Computed values

Crystal	Symmetry	Functional	Remark	Result	experiment
Gd3Ni7B2	P63/mmc	DFT (r2SCAN)	the magnetic order is undecided	site magnetic moment (max.) 7.12 μB; saturation magnetic polarisation J_s 0.53 T; abs(P(E_F)) 9 %; energy by which FM order is favored over the best competing order -4 meV per magnetic atom	saturation moment per atom = 1.74 μB (4.2 K, at 7 T)
Fe2Zn	I4/mmm	r²SCAN+rVV10	-	site magnetic moment (max.) 2.72 μB; saturation magnetic polarisation J_s 1.63 T; abs(P(E_F)) 49 %; energy by which FM order is favored over the best competing order 64 meV per magnetic atom	-
Y2Fe12Co5	R-3m	DFT (r2SCAN)	-	site magnetic moment (max.) 2.86 μB; saturation magnetic polarisation J_s 1.80 T; abs(P(E_F)) 57 %; energy by which FM order is favored over the best competing order 121 meV per magnetic atom	-
EuRu2As2	I4/mmm	DFT (r2SCAN)	-	site magnetic moment (max.) 6.82 μB; saturation magnetic polarisation J_s 0.86 T; abs(P(E_F)) 32 %; energy by which FM order is favored over the best competing order 10 meV per magnetic atom	saturation moment per atom = 1.352 μB (polycrystal, 2 K, SQUID magnetometry in 10 kOe)
Li2CuW2O8	P-1	r²SCAN+U	-	site magnetic moment (max.) 0.73 μB; saturation magnetic polarisation J_s 0.00 T; energy by which FM order is favored over the best competing order -1 meV per magnetic atom	ordered moment = 0.65 μB (for Cu, at 1.5 K, by neutron diffraction, on a polycrystal)
Fe2Co3Si	P-3m1	DFT (r2SCAN)	-	site magnetic moment (max.) 3.11 μB; saturation magnetic polarisation J_s 1.89 T; abs(P(E_F)) 34 %; energy by which FM order is favored over the best competing order 108 meV per magnetic atom	-
Fe2Co3Al	P-3m1	DFT (r2SCAN)	-	site magnetic moment (max.) 3.00 μB; saturation magnetic polarisation J_s 1.70 T; abs(P(E_F)) 100 %; energy by which FM order is favored over the best competing order 141 meV per magnetic atom	-
ZrMnSi	Pnma	r²SCAN+rVV10	-	site magnetic moment (max.) 3.20 μB; saturation magnetic polarisation J_s 0.00 T; abs(P(E_F)) 0.00 %; energy by which FM order is favored over the best competing order -74 meV per magnetic atom	-
Gd3FeO6	Cmc21	DFT (r2SCAN)	the magnetic order is undecided	site magnetic moment (max.) 6.86 μB; saturation magnetic polarisation J_s 0.76 T; energy by which FM order is favored over the best competing order -15 meV per magnetic atom	-
MnIrCl6	C2	DFT (r2SCAN)	the magnetic order is undecided	site magnetic moment (max.) 3.92 μB; saturation magnetic polarisation J_s 0.24 T; energy by which FM order is favored over the best competing order 1 meV per magnetic atom	-
BaGdSb	I4/mmm	DFT (r2SCAN)	-	site magnetic moment (max.) 7.57 μB; saturation magnetic polarisation J_s 0.87 T; abs(P(E_F)) 53 %; energy by which FM order is favored over the best competing order 11 meV per magnetic atom	-
Bi2FeTe4	Pnma	DFT (r2SCAN)	-	site magnetic moment (max.) 3.37 μB; saturation magnetic polarisation J_s 0.00 T; energy by which FM order is favored over the best competing order -48 meV per magnetic atom	-